β-Ge3N4 (P63/m), -2.4% biaxial strain in the (0001) plane | PBEsol (remark: without LO-TO splitting) | top zone-centre optical mode: 929 cm⁻¹; vs measured: unstrained Ge3N4 (Fd-3m): highest zone-centre phonon 854 cm⁻¹ (polycrystal, Raman)
SiGe3 (P-4m2), +2.4% biaxial strain in the (001) plane | HSE06 | theoretical lowest direct bandgap: 0.896 eV
Ba3ZrTi2O9 (Pmm2) | rigid-ion Morse (force field) (remark: doubtful) | average volume per atom: 13.5 Å³/atom
TiCoAl2 (I4/mmm) | PBE | average volume per atom: 13.9 Å³/atom
Cs2SnPbCl6 (P4/mmm), biaxially strained by -2% in the (001) plane | PBEsol | (001) out-of-plane strain: 0.620 %
Re3Ir5 (Pmm2) | MACE-MPA-0 (machine-learned potential) | ΔHf: -0.14 eV per atom
InAlO3 (R-3c) | MACE-MPA-0 (machine-learned potential) | G_VRH: 49.84 GPa | VRH Young's modulus: 136.6 GPa | C11: 288.2 GPa | C12: 233.2 GPa | C13: 80.21 GPa | C33: 262.4 GPa
Li4HfCO6 (C2) | r2SCAN | conduction-band effective mass: 1.56 mₑ